DFT results

Calculations on Rh3Sn in I4/mmm with r²SCAN yield a shear modulus of 98 GPa and a Young's modulus of 256 GPa.
With r2SCAN+rVV10, we obtain for K2Sc2GeSe5 in R3m a magnetic moment of 0.00 μB/atom.
With r²SCAN, we obtain for MnAuSb in I-4m2 a formation energy of -0.04 eV/atom.
Calculations on RhVO4 (rhodium vanadate) in P-42_1m with HSE06 yield a computed band gap of 1.32 eV.
With PBEsol, we obtain for diaboleite (Pb2Cu(OH)4Cl2) a strongest hopping in the frontier d bands of 0.079 eV, a spread of the frontier d orbitals' levels of 0.00 eV, a width of the frontier d band of 0.80 eV and a dimensions in which the strong hoppings join the ions of 2.
Calculations on P4O9 (tetraphosphorus nonaoxide) in R3 with PBE yield a magnetic moment of 0.00 μB/atom.
With AFQMC on cohesion (with the RPA's size correction), we obtain for NaSbBr6 in R3 a cohesive energy by AFQMC of 2.35 eV per atom and a share of the cohesive energy that comes from correlation of 53 %.
With PBE0, we obtain for Na3RhH4 in I4/mmm a volume of 12.1 Å³/atom.
Calculations on Na4P2S7 in C2 with r2SCAN+rVV10 yield a density of 1.95 g/cm³, an energy above competing phases of 41 meV/atom and a cohesive energy of 3.44 eV/atom.
Calculations on Cs2SrGe4 in R3 with HSE06 yield a formation energy of -0.27 eV/atom.
With PBE, we obtain for Na3H(OH)2 in Cccm a shear modulus of 9.3 GPa and a Young's modulus of 24 GPa.
With r²SCAN, we obtain for Li3SbS4 (lithium thioantimonate) in P-42_1c a magnetic moment of 0.00 μB/atom.
Calculations on Hg2AsF6 in P2_1/c with r²SCAN yield a volume of 17.1 Å³/atom.
In the lab, SrLaMnO4 (alloy, I4/mmm) shows an ordered moment of 3.06 μB (for Mn, polarized neutron scattering). Calculations on SrLaMnO4 in Cmmm with r2SCAN+U+rVV10 (remark: the magnetic order is undecided) yield a largest atomic moment of 3.62 μB, a magnetisation of 0.49 T, a size of the spin polarisation at Fermi level of 100 % and a lead of parallel spins over the best other order of 0.0 meV per magnetic atom.
Calculations on InSeF in P3m1 with r2SCAN+rVV10 yield a density of 5.78 g/cm³ and a cohesive energy of 3.48 eV/atom.
With PBE, we obtain for LiVO(O2)2 in Imm2 a volume of 17.6 Å³/atom.
With PBE, we obtain for MnC2O5 in Fdd2 a formation energy of -1.27 eV/atom.
Calculations on MgBe5N4 in P2/m with PBE yield a shear modulus of 157 GPa and a Young's modulus of 370 GPa.
With r²SCAN, we obtain for NaCaF3 in Im-3 a volume of 14.9 Å³/atom.
Calculations on CePt2B2 in Fddd with r²SCAN (remark: the magnetic order is undecided) yield a largest atomic moment of 0.95 μB, a magnetisation of 0.00 T, a size of the spin polarisation at Fermi level of 0.0 % and a lead of parallel spins over the best other order of -2 meV per magnetic atom.
With r2SCAN+rVV10, we obtain for cubic cesium zirconium iodide a volume of 43.4 Å³/atom.
In experiments on Eu3In2P4 (Pnnm), the volume is 25.59 Å³/atom (90 K, diffraction). Calculations on Eu3In2P4 in Pnnm with r2SCAN+rVV10 yield a volume of 24.8 Å³/atom.
With r2SCAN+U, we obtain for Cs3V2Br7 in Cmmm a magnetic moment of 0.00 μB/atom.
In the lab, NaFeAs (P4/nmm) shows an ordered moment of 0.28 μB (powder, for Fe, 23Na NMR lineshape at low temperature). Calculations on NaFeAs (sodium iron arsenide) in P4/nmm with r2SCAN+rVV10 yield a largest atomic moment of 2.94 μB, a magnetisation of 0.00 T and a lead of parallel spins over the best other order of -261 meV per magnetic atom.